HfAu2 intermetallic (I4/mmm, no. 139) / r2SCAN / volume: 18.4 A^3/atom
Ti3TaNi12 intermetallic (P4/mmm, no. 123) / r2SCAN / volume: 11.6 A^3/atom
BaPd2InGa intermetallic (P4/nmm, no. 129) / r2SCAN / volume: 22.7 A^3/atom
C20H14Te2 (C2/c, no. 15) / r2SCAN+rVV10 / volume: 11.0 A^3/atom
BaCo2Sn4O11 (C2/c) / r2SCAN+U / volume: 12.6 A^3/atom
Ba2Mn3(SeO3)6 (P21/c) / r2SCAN+U / volume: 15.3 A^3/atom; vs observed: volume 15.05 Å³/atom (diffraction)
Hf2Ni2Cu intermetallic (P4/mbm, no. 127) / r2SCAN / volume: 15.2 A^3/atom
spinel LiCrGeO4 (Imma, no. 74) / r2SCAN+U / volume: 9.9 A^3/atom
Sr4LaMg5 intermetallic (P4/mmm, no. 123) / r2SCAN / volume: 35.8 A^3/atom
Mn6Ge2P (P-62m, no. 189) / r2SCAN / volume: 13.3 A^3/atom
TiSiSb (P4/nmm, no. 129) / r2SCAN / volume: 17.9 A^3/atom
calcium zinc germanide Ca2ZnGe3 (P6_3/mmc, no. 194) / r2SCAN / volume: 22.2 A^3/atom
potassium thorium rhenium nitride K2ThRe2N6 (C2/m, no. 12) / r2SCAN / volume: 19.0 A^3/atom
palladium titanium sulfide PdTiS2 (R-3m, no. 166) / r2SCAN / volume: 18.3 A^3/atom
barium palladium aluminum oxide Ba5Pd2AlO11 (Pnma, no. 62) / r2SCAN / volume: 15.8 A^3/atom
potassium calcium uranium sulfide K4CaU3S12 (Im-3m, no. 229) / r2SCAN+rVV10 / volume: 27.4 A^3/atom